When Au7Ag (space group #225) is calculated with HSE06, the computed band gap is 0.00 eV.

When Au3Ge (space group #140) (at 9 GPa) is calculated with HSE06, the computed band gap is 0.00 eV.

We ran N12-SX on AlGeTe3 (space group P-31m) (on the lattice of InGeTe3) and found that its computed band gap is 1.35 eV.

When lithium metagermanate (space group #44) is calculated with HSE06, the computed band gap is 4.78 eV. When Li2GeO3 (phase not stated) is measured, the optical gap is 6.0 eV (approximate value, photoluminescence).

We ran B3LYP on Al4BP5 (space group #119) (in the unit cell of Ga4BP5) and found that its computed band gap is 2.38 eV.

When C10H8Cl2F2N2Pt (space group #2) (at 0.5 GPa) is calculated with r²SCAN+D3(BJ)-ATM+SOC, the computed band gap is 2.41 eV.

We ran HSE06 on Sr3TiGeO7 (space group #107) (in the unit cell of Sr3TiSnO7) and found that its computed band gap is 3.24 eV.

When wurtzite-stannite Cu2MnGeSe4 is calculated with HSE06, the computed band gap is 1.10 eV. Experimentally, Cu2MnGeSe4 (Pmn21) has a band gap of 1.48 eV.